Calculated properties

rock-salt TaC (space group Fm-3m) by LDA => volume 11 Å³/atom; vs experimental value: volume 11.04 Å³/atom (diffraction)
Tl2SbBi (space group P4/mmm), +1% uniaxial strain along [001] by GGA-PBEsol => volume 29 Å³/atom
O9 Te1 W2 (space group P4/mmm), biaxially strained by -2% in the (001) plane by GGA-PBEsol => volume 13 Å³/atom
WMoO4 (space group P-6m2), +0.5% uniaxial strain along [1-100] by PBE+D3(BJ) => lattice constant a 2.826 Å, lattice constant c 9.997 Å, density 8.284 g/cm³, mean distance to the nearest neighbour 2.038 Å, shortest distance from O to its first shell of neighbours 2.033 Å, longest distance from O to its first shell of neighbours 2.048 Å
Co3 Pt1 (space group Pm-3m), at 10 GPa by GGA-PBEsol => lowest optical phonon at the zone centre (negative if imaginary) 135.2 cm⁻¹
Al2 Ga1 In1 O6 (space group R3) by PBEsol+D3 => theoretical band gap 3.1 eV
CsBiO2 (space group P4mm) by LDA (remark: doubtful) => hole mass (harmonic mean over directions) 1.233 m_e
Al4 Ni1 Ru1 (space group R-3m) by r²SCAN => energy of formation -0.4 eV/atom
InSbSeTe2, sheet by LAK => electron affinity 4.7 eV
Al1 Ga4 In1 P6 (space group R3) by GGA-PBEsol => mean electron mass 0.15 m_e
Mo1 Re1 Se4 (space group P21/m) by PBE+D3(BJ) => energy of formation -0.4 eV/atom
Al3 As2 P1 (space group I-4m2), uniaxial strain ε = -2.25% along [100] by r²SCAN (remark: without LO-TO splitting) => top optical phonon 443 cm-1
Mn2Ag4GaSi (space group R-3m) by GGA-PBE => net moment 1.0 μB/atom
Bi1 Sb1 Se1 Te2 (space group Cm), ε_biax = +2% in the (001) plane, all other strains zero by PBE+D3(BJ) (remark: doubtful: the gap is so narrow that the bands may be inverted) => hole mass (harmonic mean over directions) 0.141 m_e
In2 S1 Se1 (space group R3m), shear strain of +1.12% between the [1-100] and [0001] directions by LDA => theoretical band gap 0.3 eV
hexagonal diamond Si (space group P63/mmc) by GGA-PBE => theoretical band gap 0.5 eV; vs experimental value: optical gap 1.2 eV (4H, single crystal)